[r2SCAN+U+rVV10] cesium rubidium titanium chloride (Cs2RbTiCl6) (C2/m, monoclinic): magnetization M = 0.10 Bohr magnetons per atom
[DFT (r2SCAN)] barium yttrium palladium oxide (Ba3YPd2O9) (P63/mmc, hexagonal): magnetization M = 0.07 Bohr magnetons per atom
[DFT (r2SCAN)] kagome iron monogermanide: magnetization M = 0.00 Bohr magnetons per atom [measured: FeGe (cubic B20, P213): saturation moment per atom = 0.5 μB]
[DFT (r2SCAN)] Sc2FePt intermetallic (P4/mmm, tetragonal): magnetization M = 0.34 Bohr magnetons per atom
[DFT (r2SCAN)] HfW2Fe9 intermetallic (R-3m, rhombohedral): magnetization M = 1.72 Bohr magnetons per atom
[r2SCAN+rVV10] Rb2(O2)2Cl (P42/mnm, tetragonal): magnetization M = 0.43 Bohr magnetons per atom
[DFT (r2SCAN)] Ti3Pd2Zn2 (R-3m): magnetization M = 0.00 Bohr magnetons per atom
[DFT (r2SCAN)] lithium copper fluoride (LiCu2F6) (P42/mnm, tetragonal): magnetization M = 0.00 Bohr magnetons per atom
[DFT (r2SCAN)] yttrium iron germanide (Y6FeGe2) (P-62m, hexagonal): magnetization M = 0.11 Bohr magnetons per atom
[r2SCAN+U] NaNpMo2O8 (I-4): magnetization M = 0.33 Bohr magnetons per atom
[r2SCAN+U] cesium strontium neptunium oxide (CsSr2NpO5) (Immm, orthorhombic): magnetization M = 0.00 Bohr magnetons per atom
[DFT (r2SCAN)] lanthanum americium nitride (LaAm3N4) (Cmmm, orthorhombic): magnetization M = 2.25 Bohr magnetons per atom